r²SCAN predicts that a sheet of InTe (remark: without LO-TO splitting) has a maximum zone-center phonon frequency (no LO-TO splitting) of 206 cm^-1.
MACE-MPA-0 (machine-learned potential) gives ordered In0.5Al0.5P0.5As0.5 (R3m) (+4.5% shear strain between [1-100] and [0001]) (remark: without LO-TO splitting) a maximum zone-center phonon frequency (no LO-TO splitting) of 366 cm^-1.
GGA-PBEsol gives MoP (P63/mmc) (+1% biaxial strain in the (0001) plane) (remark: without LO-TO splitting) a maximum zone-center phonon frequency (no LO-TO splitting) of 456 cm^-1. Experimentally, unstrained MoP (P-6m2) has a highest zone-centre phonon of 409 cm⁻¹ (single crystal, Raman at room temperature).
GGA-PBEsol gives AgYO2 (P63/mmc) (remark: without LO-TO splitting) a maximum zone-center phonon frequency (no LO-TO splitting) of 653 cm^-1.